Simulation summary

Q: What does SCAN give for cubic perovskite cesium trifluorozincate?
A: The mean atomic volume is 14.9 Å³/atom.

Task: estimate the GFN1-xTB (tight binding) result for MoS$_4$Se$_4$W$_3$ in Pmm2 ((010) plane strained biaxially by -1%).
Answer: E(ε) − E(0) 2.389 meV atom⁻¹ and direction-averaged in-plane stress σ$_{ip}$ (positive for tension) -2.158 GPa

Experimentally, LaB6 (Pm-3m) has a volume of 10.26 Å³/atom (diffraction).
Task: estimate the r2SCAN result for lanthanum hexaboride in Pm$\bar{3}$m.
Answer: mean atomic volume 10.2 Å³/atom

Q: What does PBE+U give for Ga$_9$Gd$_3$Pt$_2$ in Immm?
A: The ΔH$_f$ is -0.67 eV atom⁻¹.

Q: What does HSE06@PBE give for AsB$_3$P$_2$ in I$\bar{4}$m2 (ε_[100] = -1%, uniaxial)?
A: The calculated bandgap is 1.76 eV.

Q: What does r2SCAN give for BaI$_3$K in P4/mbm?
A: The mean atomic volume is 55.0 Å³/atom.

Q: What does r2SCAN+rVV10 give for AsBGaN in P$\bar{6}$m2 (at 2 GPa)?
A: The mean atomic volume is 16.1 Å³/atom.

Q: What does HSE06@PBE give for MoSe$_2$Te$_2$W in P3m1 (+4.5% shear, axes [11$\bar{2}$0] and [0001])?
A: The calculated bandgap is 0.97 eV.

As measured, Co (Fm-3m) has a bulk modulus of 187 GPa (fcc).
Q: What does r2SCAN give for Co in Fm-3m?
A: The bulk elastic modulus is 211 GPa.

Q: What does r2SCAN give for C$_8$HfSi$_7$ in Pm?
A: The lowest Γ-point phonon frequency excluding acoustic modes (imaginary reported as negative) is 97.77 1/cm, the average ε$_∞$ is 7.730 and the n$_{avg}$ (long-wavelength limit, mean over directions) is 2.780.

Experimentally, unstrained MgF2 (P42/mnm) has a band gap of 12.4 eV (reflectance).
Task: estimate the HSE06@PBE result for rutile MgF2 in P42/mnm (-2% biaxial strain in the (001) plane).
Answer: calculated minimum vertical band gap 9.231 eV

Q: What does WC give for SrBaZr2O6 in I-42m?
A: The mean atomic volume is 14.2 Å³/atom.

Q: What does PET-OMAD-S (machine-learned potential) give for GeSiSn$_2$ in P3m1?
A: The ΔH$_f$ is 0.09 eV atom⁻¹.

Q: What does rVV10 give for corundum-type dititanium trioxide (ε_[0001] = +1%, uniaxial) (remark: doubtful)?
A: The density of states within about 0.2 eV of the Fermi energy is 0.473 states/eV per atom.

Task: estimate the MACE-MPA-0 (machine-learned potential) result for BaO$_2$Pd in P4/mmm.
Answer: mean atomic volume 16.7 Å³/atom

Q: What does HSE06@PBE give for Cd$_2$SeTe in P$\bar{4}$m2 ((001) plane strained biaxially by -2.4%)?
A: The calculated bandgap is 1.16 eV.